DFT results

Experiment gives InSe (rock-salt, Fm-3m) a bulk modulus of 51.2 GPa (high-pressure phase, extrapolated to zero pressure, powder XRD). At the PET-MAD-S 1.6 (machine-learned potential) level, rock-salt InSe (at 1.5 GPa) shows a B$_{0}$ of 59 GPa.
Experimentally, S (Fddd) at ambient pressure has a band gap of 2.5 eV. At the HSE06+D3 level, rhombohedral S (at 4 GPa) shows a calculated E$_{gap}$ of 2.93 eV.
At the BLYP level, AuFeClBr$_{3}$ (P1) shows a largest atomic spin magnetic moment of 3.611 μ_B.
At the MACE-MPA-0 (machine-learned potential) level, Hf3RuRh2 (P4/mmm) shows a formation energy from the elements of -0.85 eV atom⁻¹.
At the TPSS level, AgSn$_{2}$Se$_{3}$ (Immm) (+2% biaxial strain in the (001) plane, other dimensions held) shows a DOS within ~0.2 eV of E$_{F}$ of 0.377 states/eV per atom.
At the HSE06 level, Lu$_{5}$CuSe$_{6}$S$_{2}$ (R3m) shows a calculated E$_{gap}$ of 2.22 eV.
At the r²SCAN level, PdNiSn$_{2}$ (P4mm) (+4.5% biaxial strain in the (001) plane) shows a lattice parameter a of 3.824 Å, a length of lattice vector c of 5.253 Å, a mass density of 8.700 g/cm3, a mean nearest-neighbour (NN) spacing of 2.596 Å, a shortest Ni–neighbor distance in the first coordination shell of 2.615 Å and a maximum first-shell bond length around nickel of 2.818 Å.
At the r²SCAN level, Ag (Fm$\bar{3}$m) (-0.75% biaxial strain in the (110) plane) shows a DOS within ~0.2 eV of E$_{F}$ of 0.256 states/eV per atom, a Fermi-surface average of v$_{F}$ of 14.77 10⁵ m/s, a strain energy per atom of 0.859 meV/atom and a mean in-plane stress σ$_{∥}$ (positive = tensile) of -1.197 GPa.
At the PBEsol level, Hf$_{4}$Ga$_{2}$S (C2/m) shows a DOS within ~0.2 eV of E$_{F}$ of 0.590 states/eV per atom.
At the r²SCAN level, BaCa$_{4}$Bi$_{2}$O$_{2}$ (Pmm2) shows a CBM effective mass of 0.19 m_0.
According to PBEsol, Ba$_{2}$Pb$_{4}$TiO$_{8}$ (I4/mmm) has a formation energy from the elements of -1.88 eV atom⁻¹.
According to r²SCAN, chalcopyrite-type CuPN$_{2}$ (+1.6% biaxial strain in the (100) plane) has a CBM effective mass of 0.40 m_0.
Experimentally, NiMoO4 (C2/m) has a band gap of 2.35 eV (monoclinic alpha-NiMoO4, powder, UV-Vis absorption). At the HSE06 level, α-NiMoO$_{4}$ shows a calculated E$_{gap}$ of 4.17 eV.
According to HSE06, ZrPt$_{5}$Cu$_{2}$ (I4/mmm) has a calculated E$_{gap}$ of 0.00 eV.
According to HSE06, In$_{2}$SnP (P6$_{3}$/mmc) has a volume per atom of 24.5 A^3/atom.
According to MACE-MPA-0 (machine-learned potential), B6AlSb6As (R3m) (at 2 GPa) has a volume per atom of 18.8 A^3/atom.
At the RPA@r2SCAN level, Cu$_{2}$Ag (I4/mmm) shows an energy difference ΔE with respect to the P63/mmc phase of -65.71 meV/atom.
At the MACE-MPA-0 (machine-learned potential) level, CoCu3Sn4 (P-3m1) shows a formation energy from the elements of -0.02 eV atom⁻¹.
In the lab, SnFe3 (P63/mmc) shows an ordered moment of 2.27 μB (single crystal, for Fe, 2 K, SQUID saturation magnetisation per Fe). According to HSE06, SnFe$_{3}$ (Pm$\bar{3}$m) has a DOS within ~0.2 eV of E$_{F}$ of 0.273 states/eV per atom, a spin polarization near E$_{F}$ of -19.13 % and a largest atomic spin magnetic moment of 3.008 μ_B.
According to WC, Ni$_{2}$CuIn (P4/mmm) has a DOS within ~0.2 eV of E$_{F}$ of 0.337 states/eV per atom.
At the HSE06 level, ordered Ta$_{0.4}$Nb$_{0.6}$ (I4/mmm) shows a calculated E$_{gap}$ of 0.00 eV.
At the PET-OMat-S (machine-learned potential) level, ordered Hf$_{2.5}$Ti$_{0.5}$Rh$_{2}$ (P4/mmm) (remark: without LO-TO splitting) shows a highest optical phonon frequency at Γ of 228 cm^-1.
According to HSEsol, SbF3 (Ama2) has an onset energy of strong light absorption (abs. coeff. 10/μm) of 5.941 eV and an optical constant k at λ = 589 nm of 0.000.
At the LDA level, YNi$_{4}$B (P6/mmm) (at 7.5 GPa) shows a DOS within ~0.4 eV of E$_{F}$ of 0.544 states/eV per atom.
At the PET-OMat-S (machine-learned potential) level, SmGd$_{2}$AlN (P4/mmm) shows a formation energy from the elements of -0.87 eV atom⁻¹.
At the PBEsol level, CuFe3Ni3 (R3m) shows a mass density of 8.910 g/cm3, a mean nearest-neighbour (NN) spacing of 2.459 Å, a lattice parameter a of 2.468 Å, a length of lattice vector c of 43.16 Å and a mean distance d$_{avg}$ of the 12 nearest atoms from the Cu site of 2.510 Å.
According to MACE-MPA-0 (machine-learned potential), BaSbO$_{3}$ (C2/m) has a formation energy from the elements of -2.17 eV atom⁻¹.
At the PET-MAD-S 1.6 (machine-learned potential) level, ZnGaAsS (R3m) shows a volume per atom of 21.4 A^3/atom.
At the r²SCAN level, KYbBr3 (Pm-3m) (+1.5% biaxial strain in the (111) plane, other dimensions held) (remark: doubtful) shows a harmonic average of the effective mass of holes over crystal directions of 1.412 m_0.
At the r²SCAN level, KNaCu$_{2}$S$_{2}$ (Pnnm) shows a formation energy from the elements of -0.81 eV atom⁻¹.
According to RPA@r2SCAN, V3N (P6322) has a formation energy from the elements of -0.69 eV atom⁻¹.
According to MACE-MPA-0 (machine-learned potential), Cd3HgS2Se2 (R-3m) has a frequency of the lowest Γ-point optical mode (negative values denote imaginary frequencies) of -38.22 cm^-1.